Compound & Space group & System & Functional & Remark & Result & experiment \\
\hline
NaSi$_6$ & Cmcm, no. 63 & - & PBEsol & - & average DOS within approximately ±0.4 eV of the Fermi level 0.233 states/eV per atom & - \\
MgCdSTe & Pmm2, no. 25 & neutral V$_{S}$, 32-atom supercell, elemental reference states & vdW-DF2 & - & defect formation energy 3.13 eV & - \\
TiAl3-type Pd3In & I4/mmm & Cu substituting for In, 1 in 8 & r²SCAN+rVV10 & doubtful & substitution energy 2.04 eV & - \\
orthorhombic platinum silicide & Pnma, no. 62 & - & PBEsol & - & cell volume per atom 14.9 Å3/atom & volume 14.95 Å³/atom (diffraction) \\
Au$_4$Si & C222$_1$, no. 20 & - & r²SCAN & - & heat of formation -0.02 eV atom⁻¹ & - \\
CoAlGe & P4/nmm & (100) surface, 9.7 Å film & r²SCAN & - & magnetic moment 0.05 μB per atom & - \\
Mn$_3$N(11$\bar{2}$0) surface & P$\bar{6}$m2, no. 187 & 7.7 Å thick layer & r²SCAN & doubtful & average nearest-neighbour interatomic distance 2.059 Å; film thickness t from the outermost nuclear positions 7.352 Å; minimum interatomic distance 1.886 Å & - \\
silver chloride (AgCl) & P4$_2$/mnm, no. 136 & - & PBEsol & - & cell volume per atom 26.6 Å3/atom & AgCl (Fm-3m): volume 21.33 Å³/atom (diffraction) \\
Cu$_2$SnBr$_6$ & R$\bar{3}$, no. 148 & 2D sheet, 3 ML & HISS & - & valence band maximum below the vacuum level 7.26 eV & - \\
HgBiAs(11$\bar{2}$0) surface & P3m1, no. 156 & 8.2 Å thick layer & HSE06 & - & calculated minimum direct band gap 1.118 eV & - \\
NbSe2ICl & P-1 & - & r²SCAN+D3(BJ) & - & a-axis length 6.613 Å; lattice parameter b 6.783 Å; lattice parameter c 7.324 Å & - \\
normal spinel nickel aluminate & - & - & PBEsol & - & bulk modulus K 205 GPa & - \\
MnB4 & Pnnm & (010) surface, 13.3 Å film & HSE06 & - & average DOS within approximately ±0.2 eV of the Fermi level 0.078 states/eV per atom; spin polarisation in the vicinity of the Fermi level 1.37 %; maximum site-projected spin moment 2.170 μ_B & - \\
Hf$_3$Ta$_2$S$_2$Se$_8$ & Cm, no. 8 & 2D sheet, 1L & r²SCAN+D3(BJ) & - & cleavage energy E$_{cl}$ 0.38 J/m2 & - \\
YPd6Ga4 & P-6m2 & neutral Ga vacancy (9-fold site), 33-atom cell, from the pure elements & HSE06 & doubtful: it includes the strain energy of another functional's geometry & defect formation energy 2.40 eV & - \\
Y$_2$ScInN$_4$ & Pmm2, no. 25 & neutral Sc$_{Y}$ (site 1 of 2), periodic cell with 32 atoms & HSE06 & - & calculated largest spacing between adjacent energy levels near the Fermi level 1.844 eV; calculated energy separation between the highest filled and lowest empty states 1.844 eV & - \\